DFT results

triclinic C8H9NOTe (#2), at 1.5 GPa by rVV10 (remark: doubtful) → harmonic mean of the directional hole effective masses 2.783 m0
tetragonal MoCo3 (#139) by SevenNet-0 (machine-learned potential) → cell volume per atom 11.7 Å³ per atom [experiment: MoCo3 (P63/mmc): volume = 11.69 Å³/atom (diffraction)]
MnPt2Ni4 (C2/m) by r2SCAN → calculated electronic band gap 0.00 eV
monoclinic ordered Y3Ag2Al0.5Ga0.5 (#12), +2.4% (010) biaxial strain, out-of-plane dimension fixed by r2SCAN → nearest-neighbor distance averaged over all atoms 3.134 Å, shortest Y–neighbor distance in the first coordination shell 3.108 Å, longest Y bond length in the first coordination shell 3.782 Å
ScZn2SbO6 (R3) by TASK → calculated minimum direct band gap 4.109 eV
hexagonal PtAg5 (#189) by RPA@r2SCAN (remark: doubtful: it includes the strain energy of another functional's geometry) → formation enthalpy 0.00 eV atom⁻¹
tetragonal RuIn3 (#136) by HSE06 → cell volume per atom 22.3 Å³ per atom
C26H10F4S4 (P21/c), at 1 GPa by HSE06+D3(BJ) → calculated electronic band gap 2.64 eV
Ni3Tl2SeS (R3m), on the lattice of Pd3Tl2SeS by BEEF-vdW → electronic density of states near the Fermi level (within about 0.2 eV) 1.198 states/eV per atom
trigonal PbZnS2 (#156), at 2 GPa by r2SCAN → cell volume per atom 25.0 Å³ per atom
In2Ga3P5 (Imm2) by PBEsol → lowest Γ-point phonon frequency excluding acoustic modes (imaginary reported as negative) 59.20 cm^-1
orthorhombic SrCuCrS3 (#63), collinear up-up-down state by HSE06 (remark: doubtful: the k-mesh, or the interpolation on it, may be too coarse) → ΔE relative to the FM-initialised state 13.72 meV per Cr atom
trigonal ordered Si1.5Sn0.5C (#156), at 4 GPa by r2SCAN → calculated electronic band gap 0.00 eV
rhombohedral ordered In0.75Ga0.25Sb (#166) by LDA → electronic density of states near the Fermi level (within about 0.2 eV) 0.638 states/eV per atom
monoclinic C4H9Sb7 (#11) by r2SCAN+D3(BJ) → nearest-neighbor distance averaged over all atoms 1.616 Å
cubic UPd4Al (#216) by r2SCAN → cell volume per atom 17.2 Å³ per atom